Simulation summary

MACE-MPA-0 (machine-learned potential) gives Ga2AlBAs4 in Pm a formation energy of -0.15 eV/atom.
PBEsol predicts that Al3As2Sb in P3m1 has an elastic constant C13 of 34.50 GPa, an elastic constant C33 of 126.9 GPa, an elastic constant C44 of 30.39 GPa, a Poisson's ratio (Hill average) of 0.270, a Vickers hardness (empirical estimate) of 5.256 GPa and a longitudinal speed of sound in a polycrystal of 5.321 km/s.
MACE-MPA-0 (machine-learned potential) predicts that RuFeTe4 in P2/m (+2% strain along [010], no Poisson relaxation) has a lowest optical phonon at the zone centre (negative if imaginary) of 90.08 cm⁻¹.
r²SCAN predicts that NbTaRuCo5 in Pmm2 (external pressure of 2.5 GPa) has a lattice constant a of 3.633 Å, a lattice constant b of 3.649 Å, a lattice constant c of 7.293 Å, a density of 11.50 g/cm³, a mean distance to the nearest neighbour of 2.546 Å and a shortest distance from Nb to its first shell of neighbours of 2.542 Å.
HSE06 gives ordered In0.25Ga0.75Se in P3m1 a calculated smallest direct gap of 1.440 eV.
PBE predicts that antiperovskite Fe3RhN (biaxially strained by +1% in the (001) plane, cell otherwise fixed) has a magnetic moment of 1.84 μB/atom. Measurements on unstrained Fe3RhN (Pm-3m) find a saturation moment per atom of 1.66 μB (powder, saturation magnetisation).
r²SCAN predicts that D022 MoAl3 has a volume of 14.9 Å³/atom. In the lab, MoAl3 (Cm) shows a volume of 15.11 Å³/atom (diffraction).
CHGNet 0.3.0 (machine-learned potential) gives NiCdTi2O6 in R3 a volume of 11.2 Å³/atom.